First-principles data

| crystal | symmetry | system | measured | functional | remark | result |
|---|---|---|---|---|---|---|
| Bi₂Mg₂Ca | P-3m1, no. 164 | - | volume 29.57 Å³/atom (173 K, diffraction) | OFR2 | - | mean atomic volume 29.3 Å3/atom |
| Sr2SnS3F2 | Pnma | - | a = 5.936, b = 18.842, c = 5.949 Å (diffraction, on the paper's own axes) | LAK | - | a-axis lattice constant 6.024 Å; unit-cell parameter b 19.005 Å; c-axis lattice parameter 6.025 Å |
| Al₃Na₅F₁₄ | P4/mnc, no. 128 | - | a = 7.014, c = 10.402 Å (diffraction) | MS2 | - | a-axis lattice constant 6.974 Å; c-axis lattice parameter 10.379 Å |
| rock-salt NbC | - | - | a = 4.47 Å (fcc, 298 K) | OFR2 | - | a-axis lattice constant 4.476 Å |
| delafossite InCuO₂ | R-3m, no. 166 | - | - | SCAN | - | calculated smallest valence-to-conduction band separation at the same k-point 1.21 eV |
| Fe₂B₂O₅ | P-1, no. 2 | - | - | r2SCAN0 | in its own antiferromagnetic order | total magnetic moment per atom 0.00 Bohr magnetons per atom |
| zircon-type VLuO₄ | I4₁/amd, no. 141 | - | volume 12.80 Å³/atom (298 K, diffraction) | B3LYP | - | mean atomic volume 13.1 Å3/atom |
| A15 V₃Si | - | - | a = 4.712 Å | vdW-DF-cx | - | a-axis lattice constant 4.658 Å |
| sodium β-alumina (Al₁₁NaO₁₇) | - | - | - | r2SCAN+D3 | - | formation enthalpy -3.25 eV/atom |
| InGdBa₂Se₅ | Cmc2₁, no. 36 | - | - | HSE06 | - | formation enthalpy -1.84 eV/atom |
| SbTeI | C2/m, no. 12 | geometry from r2SCAN plus rVV10 nonlocal correlation | SbTeI (phase not stated): optical gap 1.28 eV (in the basal plane, light polarised E perpendicular to c) | PBE0 | - | calculated VBM–CBM gap 1.78 eV |
| A15 Nb₃Ge | Pm-3n, no. 223 | - | a = 5.166 Å (β-W) | OFR2 | - | a-axis lattice constant 5.127 Å |
| rock-salt NaCl | Fm-3m, no. 225 | - | longitudinal speed of sound 4780 m/s, transverse speed of sound 2.62 km/s (isotropic average), Debye temperature 306 K (from elastic constants, from Voigt-Reuss-Hill speeds of measured elastic constants) | vdW-DF-cx | - | speed of sound for longitudinal waves 4.58 km/s; shear wave velocity 2.69 km/s; θ_D 311 K |
| InI | Cmcm, no. 63 | - | formation enthalpy -27.8 kcal/mol (298 K) | HSE06+D3 | - | formation enthalpy -0.49 eV/atom |
| corundum-type Ta₂Mg₄O₉ | - | - | - | vdW-DF2 | - | calculated VBM–CBM gap 4.10 eV |
| Mo₂BC | Cmcm, no. 63 | - | - | revPBE+D3 | - | a-axis lattice constant 3.067 Å; unit-cell parameter b 17.254 Å; c-axis lattice parameter 3.033 Å |
| Pd₃Li₂B | P4₃32, no. 212 | - | volume 12.83 Å³/atom (diffraction) | SCAN | - | mean atomic volume 12.8 Å3/atom |
| m-ZrLi₂O₃ | - | - | - | PET-OMATPES (a learned potential that was trained on r2SCAN), at its own relaxed structure and not DFT's | - | mean atomic volume 10.1 Å3/atom |
| B2 InPd | - | - | - | BLYP | - | mean atomic volume 19.5 Å3/atom |
| MnBr2 | P-3m1 | - | - | r2SCAN+D4 | - | mean atomic volume 26.9 Å3/atom |
| Fe2P | P-62m | - | volume 11.46 Å³/atom (diffraction) | r2SCAN+rVV10 | - | mean atomic volume 10.9 Å3/atom |
| CsOH | Cmc2₁, no. 36 | - | - | vdW-DF-cx | - | mean atomic volume 17.8 Å3/atom |
| Ca₄LaO₁₀B₃ | Cm, no. 8 | - | - | vdW-DF-cx | - | formation enthalpy -3.09 eV/atom |
| MgNaF₃ | Pnma, no. 62 | - | a = 5.487, b = 7.666, c = 5.361 Å (diffraction, on the paper's own axes) | r2SCAN | - | a-axis lattice constant 5.483 Å; unit-cell parameter b 7.623 Å; c-axis lattice parameter 5.319 Å |
| zircon VGdO₄ | - | - | - | optB88-vdW | - | elastic stiffness coefficient c33 292 GPa; elastic stiffness coefficient c44 42.9 GPa; elastic stiffness coefficient c66 13.6 GPa |
| CdI2-type MgI2 | P-3m1 | - | volume 34.18 Å³/atom (150 K, diffraction) | r2SCAN+rVV10 | - | mean atomic volume 34.3 Å3/atom |
| MgZn2-type Mn₂Hf | - | - | a = 4.995, c = 8.213 Å (MgZn2 type, X-ray powder diffraction) | revPBE+D3 | - | a-axis lattice constant 4.853 Å; c-axis lattice parameter 8.067 Å |
| m-GaTe | - | - | highest zone-centre phonon 283 cm⁻¹ (monoclinic layered, single crystal, 300 K, micro-Raman) | optB88-vdW | without LO-TO splitting | maximum zone-center phonon frequency (no LO-TO splitting) 267 cm⁻¹ |
| alpha-Dy₂S₃ | - | - | band gap 1.77 eV (orthorhombic) | B3LYP | 4f levels left out | calculated VBM–CBM gap 1.98 eV |
| GdFe3(BO3)4 | R32 | - | a = 9.52, c = 7.544 Å (297 K, diffraction) | PBEsol | - | a-axis lattice constant 9.556 Å; c-axis lattice parameter 7.546 Å |
| Rb | Im-3m | - | volume 88.70 Å³/atom (90 K, diffraction) | PBE0 | - | mean atomic volume 94.3 Å3/atom |
| delafossite PdCoO₂ | - | - | bulk modulus 224 GPa (delafossite, 3rd-order Birch-Murnaghan fit, high-pressure XRD) | revTPSS | - | compression modulus 225 GPa |